Calculations on cubic Sc3Al [Pm-3m] with r²SCAN yield a cell volume per atom of 22 Å^3/atom.
Calculations on ZrMoSn2S8 [C2/m] with HSE yield a cell volume per atom of 23 Å^3/atom.
Calculations on trigonal Hf3S4Se2 [P3m1] with rVV10 yield a cell volume per atom of 24 Å^3/atom.
Calculations on KS [Immm] with r²SCAN yield a cell volume per atom of 33 Å^3/atom.
With MACE-MPA-0+D3(BJ) (machine-learned potential), we obtain for 1T-HfS2 [P-3m1] (+1% uniaxial strain along [1-100]) a cell volume per atom of 22 Å^3/atom.
With r2SCAN+D4, we obtain for Na4AgI5 [Immm] a cell volume per atom of 32 Å^3/atom.
Calculations on orthorhombic HfW3B4 [Pmm2] with PET-OMAD-S (machine-learned potential) yield a cell volume per atom of 11 Å^3/atom.
With CAM-B3LYP, we obtain for trigonal In2Ga2PAs3 [P3m1] a cell volume per atom of 25 Å^3/atom.
Calculations on monoclinic SrZrP2O8 [C2/m] with MACE-MPA-0 (machine-learned potential) yield a cell volume per atom of 15 Å^3/atom.
Calculations on monoclinic CsKAg2O4 [C2] with SevenNet-l3i5 (machine-learned potential) yield a cell volume per atom of 24 Å^3/atom.
Calculations on orthorhombic CdBe3S3Se [Pmm2] with HSE yield a cell volume per atom of 17 Å^3/atom.
Calculations on rhombohedral Ga5P3Sb2 [R3m] (ε_biax = +2% in the (11-20) plane) with HISS yield a cell volume per atom of 24 Å^3/atom.
With GGA-PBEsol, we obtain for monoclinic In4BP3Sb2 [Cm] a cell volume per atom of 25 Å^3/atom.
With GGA-PBEsol, we obtain for monoclinic GaAl2NAs2 [Cm] (remark: doubtful: it relaxed to a cell whose proportions differ from the given one's by over 8%) a cell volume per atom of 19 Å^3/atom.
Calculations on monoclinic TiSnS2Se2 [Pm] (external pressure of 2 GPa) with HSE06+D3(BJ) yield a cell volume per atom of 21 Å^3/atom.
Calculations on L21 TiNi2Ga with GGA-PBEsol yield a cell volume per atom of 12 Å^3/atom. Experimentally, it has a volume of 12.71 Å³/atom (diffraction).
Calculations on rhombohedral V2RhC [R-3m] with GGA-PBEsol yield a cell volume per atom of 11 Å^3/atom.
Calculations on Mg2Zn2S3Se [P3m1] (+1% uniaxial strain along [11-20]) with LDA yield a cell volume per atom of 21 Å^3/atom.
Calculations on monoclinic Sc4Se3STe2 [C2] (ε_biax = -1% in the (010) plane) with HSE yield a cell volume per atom of 26 Å^3/atom.
With LDA, we obtain for tetragonal TiNbMoAl [P4mm] a cell volume per atom of 16 Å^3/atom.
With SevenNet-l3i5 (machine-learned potential), we obtain for orthorhombic Ta6VCr2Co3 [Immm] a cell volume per atom of 15 Å^3/atom.
With GGA-PBEsol, we obtain for K2I2BrCl [P1] a cell volume per atom of 38 Å^3/atom.
With r2SCAN+rVV10, we obtain for NaSnAs [P63mc] a cell volume per atom of 27 Å^3/atom.
With r2SCAN0, we obtain for rhombohedral NaPt2S3 [R-3m] a cell volume per atom of 20 Å^3/atom.